Computed values

r²SCAN+rVV10 gives tetragonal ReRbNCl5 [I4/mmm, No. 139] a maximum atomic magnetic moment μ_max of 0.94 μB, a volume magnetization μ_0M of 0.00 T and a ferromagnetic stabilization energy relative to the lowest competing magnetic order of -116.3 meV per magnetic atom.
r²SCAN+U gives trigonal FeMgLiF6 [P312, No. 149] a maximum atomic magnetic moment μ_max of 4.13 μB, a volume magnetization μ_0M of 0.00 T and a ferromagnetic stabilization energy relative to the lowest competing magnetic order of -2 meV per magnetic atom.
r2SCAN predicts that hexagonal Mn3Si [P63/mmc, No. 194] has a maximum atomic magnetic moment μ_max of 3.35 μB, a volume magnetization μ_0M of 0.55 T, an abs((N_↑ − N_↓)/(N_↑ + N_↓)) at E_F of 21 % and a ferromagnetic stabilization energy relative to the lowest competing magnetic order of -83 meV per magnetic atom. Experiment gives Mn3Si (Fm-3m) an ordered moment of 0.19 μB (single crystal, for Mn, single-crystal neutron diffraction).
r2SCAN predicts that tetragonal Mn2CuO4 [I41/amd, No. 141] has a maximum atomic magnetic moment μ_max of 2.98 μB, a volume magnetization μ_0M of 0.00 T, an abs((N_↑ − N_↓)/(N_↑ + N_↓)) at E_F of 0.0 % and a ferromagnetic stabilization energy relative to the lowest competing magnetic order of -7.9 meV per magnetic atom.
r²SCAN+U gives cubic CoCaO2 [Fd-3m, No. 227] a maximum atomic magnetic moment μ_max of 2.65 μB and a volume magnetization μ_0M of 0.76 T.
r²SCAN+rVV10 gives tetragonal Cr2NiS4 [I41/amd, No. 141] a maximum atomic magnetic moment μ_max of 2.66 μB, a volume magnetization μ_0M of 0.40 T and an abs((N_↑ − N_↓)/(N_↑ + N_↓)) at E_F of 93 %. In the lab, Cr2NiS4 (C2/m) shows an ordered moment of 1.57 μB (for Cr, 1.8 K, powder neutron diffraction).
r²SCAN+U gives orthorhombic CoNaKO3 [Cmcm, No. 63] a maximum atomic magnetic moment μ_max of 2.13 μB, a volume magnetization μ_0M of 0.00 T and a ferromagnetic stabilization energy relative to the lowest competing magnetic order of -42.2 meV per magnetic atom.
r2SCAN predicts that cubic Co2NbTi [Fm-3m, No. 225] has a maximum atomic magnetic moment μ_max of 1.54 μB, a volume magnetization μ_0M of 0.61 T, an abs((N_↑ − N_↓)/(N_↑ + N_↓)) at E_F of 75 % and a ferromagnetic stabilization energy relative to the lowest competing magnetic order of 12.4 meV per magnetic atom.
r2SCAN predicts that rhombohedral In2Ag3Gd [R3m, No. 160] has a maximum atomic magnetic moment μ_max of 7.28 μB, a volume magnetization μ_0M of 0.70 T, an abs((N_↑ − N_↓)/(N_↑ + N_↓)) at E_F of 7 % and a ferromagnetic stabilization energy relative to the lowest competing magnetic order of 9 meV per magnetic atom.
r²SCAN+rVV10 gives orthorhombic CrCuRbF6 [Pnma, No. 62] (remark: the magnetic order is undecided) a maximum atomic magnetic moment μ_max of 2.36 μB, a volume magnetization μ_0M of 0.00 T and a ferromagnetic stabilization energy relative to the lowest competing magnetic order of -18 meV per magnetic atom.
PBEsol gives orthorhombic RhCo [Pmma, No. 51] a maximum atomic magnetic moment μ_max of 1.62 μB, a volume magnetization μ_0M of 0.00 T, an abs((N_↑ − N_↓)/(N_↑ + N_↓)) at E_F of 0.0 % and a ferromagnetic stabilization energy relative to the lowest competing magnetic order of -25 meV per magnetic atom.
r²SCANh gives tetragonal Fe2O5As [I41/amd, No. 141] a maximum atomic magnetic moment μ_max of 3.80 μB, a volume magnetization μ_0M of 0.00 T and a ferromagnetic stabilization energy relative to the lowest competing magnetic order of -42 meV per magnetic atom.